Experimentally, InAs0.50Sb0.50 (alloy, zinc blende, F-43m) has a band gap of 0.11 eV (film, 5 K, magneto-infrared transmission). Calculations on As1 In2 Sb1 (P4̄m2, #115) with PBE0 yield a computed widest gap near the Fermi level of 0.957 eV and a computed gap between filled and empty levels of 0.957 eV.

In experiments on undoped Cs3Sb2Br9 (P-3m1), the optical gap is 2.3 eV (powder). With DFT (PBEsol), we obtain for Sb-site Ge in layered perovskite cesium antimony bromide (substitution level 1/4) (remark: doubtful: the moment doesn't fit the electron count, so bands are partly filled on this k-mesh) a computed widest gap near the Fermi level of 1.736 eV and a computed gap between filled and empty levels of 0.000 eV.

Measurements on In0.5Ga0.5N (alloy, wurtzite, P63mc) find a band gap of 1.75 eV (film, 295 K, optical absorption). With DFT (PBEsol), we obtain for a neutral N vacancy (next to 1 Ga and 3 In) in InGaN2 (R3m) (28-atom cell) a computed widest gap near the Fermi level of 1.380 eV and a computed gap between filled and empty levels of 0.000 eV.

Calculations on AgBiAsI (R3m) with r2SCAN meta-GGA yield a computed widest gap near the Fermi level of 0.346 eV and a computed gap between filled and empty levels of 0.346 eV.

With AM05+U, we obtain for Cd-site Ag in α-cadmium sulfate (substitution level 1/4) a computed widest gap near the Fermi level of 2.489 eV and a computed gap between filled and empty levels of 0.000 eV.

Measurements on Mg0.5Zn0.5O (alloy) find a band gap of 4.5 eV (film, metastable solid solution). Calculations on Mg1 O2 Zn1 (P4̄m2, #115) with HSE06@PBE yield a computed widest gap near the Fermi level of 3.600 eV and a computed gap between filled and empty levels of 3.600 eV.

Calculations on Ta substituting for Hf in CdHfO3 (R3c) (1 in 6) with r2SCAN+rVV10 yield a computed widest gap near the Fermi level of 2.804 eV and a computed gap between filled and empty levels of 0.000 eV.

Calculations on a neutral Mo vacancy in KMo3Se3 (P63/m) (28-atom cell) with vdW-DF-cx yield a computed widest gap near the Fermi level of 0.249 eV and a computed gap between filled and empty levels of 0.000 eV.

With mBJ, we obtain for Cd3 Hg1 S2 Se2 (Pmm2, #25) a computed widest gap near the Fermi level of 1.528 eV and a computed gap between filled and empty levels of 1.528 eV.

Calculations on Rb-site Ba in Mn1 Rb2 S2 (Ibam, #72) (with 25% barium) with HSE06 hybrid DFT yield a computed widest gap near the Fermi level of 1.868 eV, a computed gap between filled and empty levels of 0.265 eV, a net spin moment of the cell of 9 μB and a largest spin moment on one atom of 4.114 μB.

With r2SCAN meta-GGA, we obtain for O-site Cl (site 2 of 2) in Ca1 O6 Sr1 Ti2 (I4̄2m, #121) (with 16.7% chlorine) a computed widest gap near the Fermi level of 2.768 eV and a computed gap between filled and empty levels of 0.000 eV.

With PBE+D3(BJ), we obtain for Al5 Ga1 N6 (Cm, #8) a computed widest gap near the Fermi level of 3.588 eV and a computed gap between filled and empty levels of 3.588 eV.

Calculations on As-site Si (site 1 of 2) in As2 Cd1 Hf1 O8 (I4̄m2, #119) (substitution level 1/6) with DFT (PBEsol) yield a computed widest gap near the Fermi level of 2.850 eV and a computed gap between filled and empty levels of 0.000 eV.

When undoped BN (hexagonal, P63/mmc) is measured, the band gap is 6.4 eV (approximate). With DFT-LDA, we obtain for a neutral N monovacancy in boron nitride (Fmm2, #42) (24 atoms per supercell) a computed widest gap near the Fermi level of 2.446 eV and a computed gap between filled and empty levels of 0.000 eV.

When undoped MgO (rock salt, Fm-3m) is measured, the band gap is 7.7 eV. With DFT (PBE), we obtain for O-site Cl in magnesium oxide (R3̄m, #166) (1-in-16 doping, with -2.4% equibiaxial strain parallel to (111)) a computed widest gap near the Fermi level of 4.365 eV and a computed gap between filled and empty levels of 0.000 eV.

In experiments on SnSe2 (phase not stated), the band gap is 1.0 eV (single crystal, indirect, forbidden transitions, optical absorption). Calculations on tin diselenide (I4₁/amd, #141) with DFT (PBE) yield a computed widest gap near the Fermi level of 0.366 eV and a computed gap between filled and empty levels of 0.366 eV.

With r2SCAN meta-GGA, we obtain for SiGe3 (P3m1) (under -0.75% of biaxial strain in the (0001) plane) a computed widest gap near the Fermi level of 0.522 eV and a computed gap between filled and empty levels of 0.522 eV.

Calculations on Zr-site Sb (site 2 of 2) in O8 Si1 Zr3 (Cmmm, #65) (substitution level 1/6) with DFT (PBE) yield a computed widest gap near the Fermi level of 1.013 eV and a computed gap between filled and empty levels of 0.000 eV.

Experiment gives undoped SrHfO3 (cubic perovskite, Pm-3m) a band gap of 6.1 eV. Calculations on Sr-site Bi in tetragonal strontium hafnate (substitution level 1/8) with DFT (PBE) yield a computed widest gap near the Fermi level of 2.908 eV and a computed gap between filled and empty levels of 0.000 eV.

Calculations on neutral antisite Br on the Cl sublattice (1-fold site) in Br3 Cl3 Cs2 Ge2 (Cm, #8) (30 atoms per supercell) with DFT (PBE) yield a computed widest gap near the Fermi level of 0.762 eV and a computed gap between filled and empty levels of 0.762 eV.

Calculations on Zr substituting for Bi in SnBiSbTe4 (R3m) (1 in 4) with DFT-LDA yield a computed widest gap near the Fermi level of 0.520 eV and a computed gap between filled and empty levels of 0.000 eV.

Measurements on undoped SiC (α (mainly 6H), P63mc) find a band gap of 2.86 eV (298 K). Calculations on a neutral Si-on-C antisite (site 1 of 3) in 6H-SiC (P63mc) (48-atom cell) with WC yield a computed widest gap near the Fermi level of 0.388 eV and a computed gap between filled and empty levels of 0.388 eV.

With PBE+D3(BJ), we obtain for Cd1 Hg2 Te3 (C2, #5) a computed widest gap near the Fermi level of 0.782 eV and a computed gap between filled and empty levels of 0.782 eV.

In the lab, Al0.5In0.5N (alloy, wurtzite, P63mc) shows an optical gap of 2.56 eV (film, sputtered on sapphire, degenerate n-type 10^20-10^21 cm-3, Burstein-Moss shifted). With r2SCAN+rVV10, we obtain for InAlN2 (P3m1) (under +1.5% of biaxial strain in the (0001) plane (on the ordered crystal's own axes)) a computed widest gap near the Fermi level of 1.406 eV and a computed gap between filled and empty levels of 1.406 eV.